According to MACE-MPA-0 (machine-learned potential), SnTe₂ (space group Fd3̄m) has an average volume per atom of 33.9 Å³ per atom. According to PET-OMAD-S (machine-learned potential), α-CaF₂ (+1.5% uniaxial strain along [110]) has a strain energy of 0.952 meV atom⁻¹ and a uniaxial stress (tension positive) of 1.513 GPa. According to GLLB-SC, HfZrO₄ (space group Pc) (-1.5% biaxial strain in the (001) plane) has a calculated electronic band gap of 7.18 eV. At the GGA-PBE level, InGaSb₂ (space group P3m1) (remark: without LO-TO splitting) shows a maximum zone-center phonon frequency (no LO-TO splitting) of 194 cm⁻¹. According to GGA-PBE, Sb₂AlP₂As (space group P3m1) (on the lattice of In2AlP2As) has a DOS within ~0.2 eV of EF of 0.561 states/eV per atom. At the GGA-PBE level, Ga2AlP2Sb (space group P3m1) shows an average volume per atom of 23.7 Å³ per atom. According to PBE+U, CsBaVO₃ (space group Cmce) has a formation energy per atom of -2.44 eV atom⁻¹. At the GGA-PBEsol level, TaW₂Mo (space group Pmmm) shows a DOS within ~0.2 eV of EF of 0.406 states/eV per atom, a mean magnitude of the group velocity on the Fermi surface of 7.644 10⁵ m/s, a Drude ħω_p (rms average over x, y and z) of 7.080 eV and a product of resistivity and electron mean free path, averaged over directions of 9.322 10⁻¹⁶ Ω m². At the rVV10 level, PbSiAs₂ (space group R3m) shows an a-axis lattice constant of 3.965 Å, a lattice parameter c of 26.35 Å, a volumetric mass density of 5.350 g/cm3 and an average nearest-neighbor distance of 2.507 Å. Experiment gives unstrained BaCl2 (Fm-3m) a volume of 32.95 Å³/atom (diffraction). According to PET-MAD-S 1.6 (machine-learned potential), cubic BaCl2 (space group Fm-3m) (+0.75% uniaxial strain along [001]) has an average volume per atom of 33.1 Å³ per atom. According to r2SCAN meta-GGA, TiTaAl₆ (space group Cmmm) has a DOS within ~0.2 eV of EF of 0.273 states/eV per atom. According to GGA-PBE, PtPdF₈ (space group C2) (-0.5% uniaxial strain along [100]) has an a-axis lattice constant of 9.442 Å, a b lattice parameter of 6.050 Å, a lattice parameter c of 6.706 Å, a volumetric mass density of 5.521 g/cm3, an average nearest-neighbor distance of 1.928 Å and a minimum first-shell distance around Pt of 1.892 Å.